Computed values

WS₂, 2D slab, biaxially strained in plane by -1% by WC -> softest optical mode frequency at q = 0 (negative if unstable) 294.8 cm-1
orthorhombic Rb₄O₈ICl₃ [Imm2, orthorhombic], +2% [010] uniaxial strain by DFT (r2SCAN) -> lattice parameter along the a axis 6.396 Å, b 15.98 Å, c lattice constant 6.493 Å, ρ_calc 3.518 g/cc, ⟨dNN⟩ 1.976 Å, minimum first-shell distance around O 1.574 Å
orthorhombic RuCo₅Cu₂ [Immm, orthorhombic] by DFT (LDA) -> calculated band-gap energy 0.00 eV
orthorhombic Cr₂PdB₂ [Immm, orthorhombic] by hybrid DFT (HSE06) (remark: not the ground state; doubtful) -> calculated band-gap energy 0.00 eV
C24H12Cl4N4O2S8 [P-1] by rVV10 -> cell volume per atom 12.7 Å3/atom [measured: volume = 13.26 Å³/atom (293 K, diffraction)]
monoclinic Ba₄PtSI₂ [P2/m, monoclinic] by DFT (r2SCAN) -> lattice parameter along the a axis 8.086 Å, b 4.616 Å, c lattice constant 8.763 Å, ρ_calc 5.438 g/cc, ∠(a, c) of the conventional cell 105.8 deg
GaAsO4 [C2/m] by DFT (r2SCAN) (remark: doubtful) -> orientationally averaged effective hole mass (harmonic average) 5.900 m_0
cubic Y₃PbC [Pm3̄m, cubic], (110) biaxial strain, ε∥ = +1.6%, ε⊥ = 0 by hybrid DFT (HSE06) -> N(E) within ~0.2 eV of EF 0.393 states/eV per atom
monoclinic Sc₄PSeS₂ [P2/m, monoclinic], under biaxial strain of +2% in the (100) plane by DFT (r2SCAN) -> cell volume per atom 19.2 Å3/atom
Sr2Au6In [Fm-3m], at 2 GPa by PET-MAD-S 1.6 (machine-learned potential) -> cell volume per atom 23.3 Å3/atom
Mg5BeNiSe8 [Immm] by DFT-PBEsol -> K0 56 GPa
cubic Ba₂AlTaO₆ [Fm3̄m, cubic] by BLYP -> calculated smallest direct gap 3.672 eV